## PdNi in R-3m
GGA-PBE results
a-axis lattice constant: 2.697 Å
c-axis lattice parameter: 12.71 Å
ρ: 10.28 g/cm^3
average nearest-neighbor distance ⟨d_NN⟩: 2.629 Å
minimum distance between any two atoms: 2.629 Å

## Cd1 Hg1 S1 Se1 in R3m
r²SCAN results
a-axis lattice constant: 4.268 Å
c-axis lattice parameter: 20.92 Å
ρ: 6.401 g/cm^3
average nearest-neighbor distance ⟨d_NN⟩: 2.592 Å
minimum distance between any two atoms: 2.568 Å

## Pt3Au in Cmmm, Ag substituting for Pt (next to 2 Au and 10 Pt), 16.7% Ag
GGA-PBEsol results
a-axis lattice constant: 5.580 Å
cell length b: 8.000 Å
c-axis lattice parameter: 2.797 Å
⟨d_NN⟩ (dopant site, 12-fold coordination): 2.805 Å
relative variation of the volume per atom: 0.958 %

## Nb1 O10 Ta3 in Amm2
GGA-PBE results
a-axis lattice constant: 7.195 Å
cell length b: 7.211 Å
c-axis lattice parameter: 9.531 Å
ρ: 5.344 g/cm^3
average nearest-neighbor distance ⟨d_NN⟩: 1.876 Å
Ta–neighbour distance averaged over the 5 closest atoms: 1.937 Å

## rhombohedral barium metatitanate, In on the Ti site, doped with 14.3% indium
GGA-PBEsol results
a-axis lattice constant: 5.699 Å
c-axis lattice parameter: 6.991 Å
⟨d_NN⟩ (dopant site, 3-fold coordination): 2.141 Å
relative variation of the volume per atom: 1.969 %

## HgZnS2 in R3m
GGA-PBE results
a-axis lattice constant: 4.027 Å
c-axis lattice parameter: 40.05 Å

## Br1 Cs3 I2 in P4/mmm
GGA-PBEsol results
a-axis lattice constant: 4.422 Å
c-axis lattice parameter: 13.30 Å
ρ: 4.677 g/cm^3
average nearest-neighbor distance ⟨d_NN⟩: 3.811 Å
minimum distance between any two atoms: 3.750 Å

## rock-salt SnSe in Fm-3m, Ag substituting for Sn, 1 in 16
GGA-PBE results
a-axis lattice constant: 6.013 Å
⟨d_NN⟩ (dopant site, 6-fold coordination): 2.959 Å
relative variation of the volume per atom: -1.025 %

## As1 Ga1 In1 P1 in Pmm2, Zn on the In site, site fraction 1/8
GGA-PBE results
a-axis lattice constant: 4.076 Å
cell length b: 4.114 Å
c-axis lattice parameter: 5.863 Å
⟨d_NN⟩ (dopant site, 4-fold coordination): 2.440 Å
relative variation of the volume per atom: -1.726 %

## Pt1 Ru3 in Pmm2, Zn on the Pt site, doped with 12.5% zinc
r²SCAN results
a-axis lattice constant: 2.736 Å
cell length b: 4.319 Å
c-axis lattice parameter: 4.715 Å
⟨d_NN⟩ (dopant site, 12-fold coordination): 2.692 Å
relative variation of the volume per atom: -0.340 %

## S2 Se2 Ti1 Zr1 in P3m1, at a (0001) biaxial strain of -3%
PBE+D3(BJ) results
a-axis lattice constant: 3.456 Å
c-axis lattice parameter: 11.74 Å

## PtNiCuAl2 in P3m1
GGA-PBEsol results
a-axis lattice constant: 4.054 Å
c-axis lattice parameter: 5.007 Å
ρ: 8.652 g/cm^3
average nearest-neighbor distance ⟨d_NN⟩: 2.441 Å
minimum distance between any two atoms: 2.398 Å

## TiSi2TaC4 in P3m1, V substituting for Ti, 1 in 4
GGA-PBE results
a-axis lattice constant: 3.216 Å
c-axis lattice parameter: 10.78 Å
⟨d_NN⟩ (dopant site, 4-fold coordination): 1.949 Å
relative variation of the volume per atom: -0.953 %

## titanium monosilicide in Cmmm, Hf on the Ti site, site fraction 1/16
GGA-PBEsol results
a-axis lattice constant: 3.626 Å
cell length b: 4.162 Å
c-axis lattice parameter: 3.793 Å
⟨d_NN⟩ (dopant site, 12-fold coordination): 2.790 Å
relative variation of the volume per atom: 1.369 %

## C1 O1 Ti2 in R3̄m
GGA-PBEsol results
a-axis lattice constant: 3.004 Å
c-axis lattice parameter: 15.01 Å
ρ: 5.255 g/cm^3
average nearest-neighbor distance ⟨d_NN⟩: 2.110 Å
minimum distance between any two atoms: 2.079 Å

## BaZrTe6 in Amm2
PBE+D3(BJ) results
a-axis lattice constant: 4.307 Å
cell length b: 4.325 Å
c-axis lattice parameter: 26.02 Å

## Mg1 S3 Zn2, slab cut parallel to the (010) plane, ~12 Å thick ({110} of the parent cubic lattice)
LDA results
a-axis lattice constant: 6.592 Å
cell length b: 6.606 Å
average nearest-neighbor distance ⟨d_NN⟩: 2.287 Å
thickness between the outermost atoms: 9.924 Å

## Ga1 In1 N2 in P3m1
r²SCAN results
a-axis lattice constant: 3.365 Å
c-axis lattice parameter: 5.509 Å

## Ge1 Si1 W1 in Amm2
GGA-PBE results
a-axis lattice constant: 9.308 Å
cell length b: 4.651 Å
c-axis lattice parameter: 8.073 Å

## lithium fluoride, slab cut parallel to the (001) plane, ≈10-Å-thick layer
GGA-PBEsol results
a-axis lattice constant: 2.831 Å
average nearest-neighbor distance ⟨d_NN⟩: 1.989 Å
thickness between the outermost atoms: 8.077 Å

## Ge2 Ru2 Th1 in I4/mmm, Bi on the Ge site, site fraction 1/10
r²SCAN results
a-axis lattice constant: 4.311 Å
c-axis lattice parameter: 10.08 Å
⟨d_NN⟩ (dopant site, 5-fold coordination): 2.674 Å
relative variation of the volume per atom: 2.747 %

## bismuth oxyselenide in I4/mmm, Sn on the Bi site, site fraction 1/10
GGA-PBE results
a-axis lattice constant: 3.915 Å
c-axis lattice parameter: 12.37 Å
⟨d_NN⟩ (dopant site, 4-fold coordination): 2.246 Å
relative variation of the volume per atom: -0.898 %

## Mo4 Se3 Te5 in Pm
r2SCAN+D3(BJ) results
a-axis lattice constant: 6.162 Å
cell length b: 3.418 Å
c-axis lattice parameter: 13.59 Å
β (conventional cell): 92.56 deg

## Ba1 Cu1 O3 Sr1 in Imm2
LDA results
a-axis lattice constant: 3.606 Å
cell length b: 3.976 Å
c-axis lattice parameter: 12.58 Å
ρ: 6.197 g/cm^3
average nearest-neighbor distance ⟨d_NN⟩: 2.121 Å
minimum distance between any two atoms: 1.874 Å

## Ga1 In1 Se1 Te1 in P6̄m2
PBE+D3(BJ) results
a-axis lattice constant: 4.056 Å
c-axis lattice parameter: 16.81 Å

## CdZn3O4 in P3m1
LDA results
a-axis lattice constant: 3.247 Å
c-axis lattice parameter: 10.78 Å

## ZrTi3O8 in Cmmm
GGA-PBEsol results
a-axis lattice constant: 6.557 Å
cell length b: 6.613 Å
c-axis lattice parameter: 6.051 Å

## barium neodymium niobate in C2/m
GGA-PBEsol results
a-axis lattice constant: 10.36 Å
cell length b: 5.985 Å
c-axis lattice parameter: 6.052 Å
β (conventional cell): 125.3 deg
measured: b = 6.045 Å (X-ray powder diffraction, on the paper's own axes)

## O8 Si2 Sn1 Zr1 in Pmmm
GGA-PBEsol results
a-axis lattice constant: 2.953 Å
cell length b: 6.414 Å
c-axis lattice parameter: 6.570 Å
ρ: 5.258 g/cm^3
average nearest-neighbor distance ⟨d_NN⟩: 1.886 Å
Zr–neighbour distance averaged over the 6 closest atoms: 2.034 Å

## Mo3 Re1 Te8 in Pmm2, Sb on the Te site (site 4 of 4), doped with 3.12% antimony
r2SCAN+rVV10 results
a-axis lattice constant: 3.543 Å
cell length b: 14.04 Å
c-axis lattice parameter: 6.141 Å
⟨d_NN⟩ (dopant site, 3-fold coordination): 2.758 Å
relative variation of the volume per atom: -0.570 %

## In2AsSb in P-4m2
GGA-PBE results
a-axis lattice constant: 4.532 Å
c-axis lattice parameter: 6.424 Å
ρ: 5.367 g/cm^3
average nearest-neighbor distance ⟨d_NN⟩: 2.748 Å
In–neighbour distance averaged over the 4 closest atoms: 2.779 Å

## indium monobismuthide in Immm
GGA-PBEsol results
a-axis lattice constant: 3.370 Å
cell length b: 5.549 Å
c-axis lattice parameter: 6.201 Å
ρ: 9.271 g/cm^3
average nearest-neighbor distance ⟨d_NN⟩: 3.101 Å
minimum distance between any two atoms: 3.101 Å